Calculated properties

Rh7Sb8 (space group C2/m) by GGA-PBE -> calculated electronic band gap 0.0 eV
LiBePO4 (space group R3, #146) by r²SCAN -> calculated electronic band gap 7.1 eV
neodymium scandium antimonide (NdScSb) (space group I4/mmm, #139) by GGA-PBE (remark: 4f levels left out) -> calculated electronic band gap 0.0 eV
rubidium copper vanadium sulfide (RbCu2VS4) (space group Ama2, #40) by GGA-PBE -> calculated electronic band gap 1.1 eV; vs experiment: band gap = 1.45 eV (optical measurement)
Li3ScO3 (space group Pm-3m) by HSE -> calculated electronic band gap 3.5 eV
magnesium zirconium carbide (Mg2Zr2C) (space group P-3m1, #164) by r²SCAN -> calculated electronic band gap 0.0 eV
tetragonal YNbO4 (space group I41/a) by HSE -> calculated electronic band gap 5.5 eV; vs experiment: YNbO4 (C2/c): optical gap = 4.3 eV (luminescence excitation spectrum)
Ti3Ni4Al intermetallic (space group Im-3m, #229) by GGA-PBE -> calculated electronic band gap 0.0 eV
TlScSe2 (space group P63/mmc) by HSE -> calculated electronic band gap 0.8 eV
magnesium zirconium platinum antimonide (MgZrPt2Sb2) (space group P-4m2, #115) by optB86b-vdW -> calculated electronic band gap 0.0 eV
rubidium manganese selenide (Rb2Mn3Se4) (space group Ibam, #72) by HSE -> calculated electronic band gap 3.3 eV
Rb2SiO3 (space group Cmcm, #63) by HSE -> calculated electronic band gap 5.1 eV
Sn2P2S6 (space group P-1), start: r²SCAN by GW (G0W0@r2SCAN) -> calculated electronic band gap 3.1 eV
α-RuP4 by r²SCAN -> calculated electronic band gap 0.0 eV; vs experiment: band gap = 0.38 eV (r, CdP4 type, powder, 300 to 500 K, thermal gap, twice the resistivity activation energy, resistivity vs temperature)
Sc2(BO3)F3 (space group R32, #155) by DD-r2SCANH -> calculated electronic band gap 9.2 eV
cesium strontium bromide (CsSrBr3) (space group P4/mbm, #127), start: r²SCAN by GW (G0W0@r2SCAN) -> calculated electronic band gap 7.3 eV